{"compound": "orthorhombic CsY2CuSe4 (1 3 0) surface", "space_group": "Cmcm", "system": "terminated at a different atomic plane", "method": "r²SCAN+rVV10", "remark": "may be polar", "surface energy [J/m^2]": 0.83}
{"compound": "orthorhombic CaMgPO3N", "space_group": "Pnma", "method": "an estimate of Ce³⁺'s light (PBEsol ΔSCF and a learned potential's force constants, scaled to measurement)", "est. Ce(III) 5d-to-4f transition energy in emission [eV]": 3.28}
{"compound": "monoclinic Ba3Cr2O8 (barium chromate(V))", "space_group": "C2", "method": "r²SCAN+U", "net magnetic moment μ [μB/atom]": 0.15}
{"compound": "cubic Ag4Ir6O19", "space_group": "I23", "method": "r²SCAN", "remark": "the magnetic order is undecided", "net magnetic moment μ [μB/atom]": 0.00}
{"compound": "orthorhombic CaTi2O5", "space_group": "Pmmn", "method": "HSE06", "E_f [eV/atom]": -3.25}
{"compound": "monoclinic B2Po2O7", "space_group": "C2/m", "method": "PBEsol", "mean atomic volume [Å3/atom]": 11.3}
{"compound": "NaInGe2O6 pyroxene", "method": "HSE06", "net magnetic moment μ [μB/atom]": 0.00}
{"compound": "trigonal Ca2SnTe3 (01-12) surface", "space_group": "P-3m1", "method": "r²SCAN+rVV10", "surface energy [J/m^2]": 0.52}
{"compound": "trigonal Li2SrSiO4 (lithium strontium orthosilicate)", "space_group": "P3_121", "method": "r²SCAN+U ΔSCF, scaled to measurement", "estimated E_abs (Ce³⁺, lowest 4f→5d) [eV]": 3.34}
{"compound": "tetragonal Ta2NiOs3Rh2 (1 1 3) surface", "space_group": "P4mm", "system": "treated as non-magnetic", "method": "r²SCAN", "surface energy [J/m^2]": 2.90}
{"compound": "rhombohedral BeGa2O4", "space_group": "R-3", "method": "r²SCAN+rVV10", "net magnetic moment μ [μB/atom]": 0.00}
{"compound": "Hf5Sn7O24", "space_group": "Pmmm", "method": "r²SCAN+rVV10", "theoretical band-gap energy [eV]": 2.79}